Calculated properties

DFT (r2SCAN) run on orthorhombic MnNi2 in Cmmm, no. 65 finished: incompressibility = 176 GPa
r2SCAN, from the Fermi surface run on MAX-phase Ti2GaN finished: direction-averaged plasma frequency = 3.82 eV
DFT (r2SCAN) run on HfTiZnN in Cmcm, (150) surface finished: surface energy = 1.80 J/m^2
DFT (r2SCAN) run on tetragonal Ti2ON in P4/mmm, no. 123 finished: V/N = 9.6 Å³/atom
DFT (r2SCAN) run on tetragonal AgZn2BO4 in I-42m, no. 121 finished: lattice thermal conductivity along the most conductive direction at 300 K (BTE, r2SCAN) = 7.32 W/(m K)
HSE06+D3 run on orthorhombic Zn2GaO2N in Cmc21, no. 36 finished: net magnetic moment μ = 0.00 μB per atom
r2SCAN+U run on monoclinic Ag2NiMnO4 in P2/c, no. 13 finished: lowest zone-centre optical mode frequency = 83 cm-1
hybrid DFT (HSE06) run on ScCrO3 in Pnma finished: calculated band gap = 4.34 eV
DFT (r2SCAN) run on Ca2ScPt7As3 in I-4m2 finished: ΔH_f = -1.00 eV atom⁻¹
r2SCANh run on trigonal Sr5Nb4O15 in P-3c1, no. 165 (remark: without LO-TO splitting) finished: highest-frequency Γ mode without LO–TO splitting = 867 cm-1
r2SCAN+rVV10 run on hexagonal KZnBe3F9 in P-6c2, no. 188 finished: V/N = 12.7 Å³/atom; vs expt.: volume 12.90 Å³/atom (diffraction)
hybrid DFT (HSE06) run on monoclinic Na2ZrTe3 in C2/m, no. 12 finished: lattice thermal conductivity along the a axis at 300 K from the Boltzmann transport equation with HSE06 = 0.86 W/(m K), b-axis lattice thermal conductivity at 300 K (HSE06, phonon BTE) = 0.72 W/(m K), component of the lattice thermal conductivity tensor along c at 300 K (DFT-HSE06, BTE) = 0.56 W/(m K), HSE06 BTE mean free path Λ_50 at 50% thermal conductivity accumulation at 300 K = 9.1 nm, isotopically pure mean κ_L at 300 K (HSE06, BTE) = 0.70 W/(m K), τ_4ph⁻¹/τ_tot⁻¹ for heat-carrying phonons at T = 300 K (HSE06, Boltzmann equation) = 14.5 %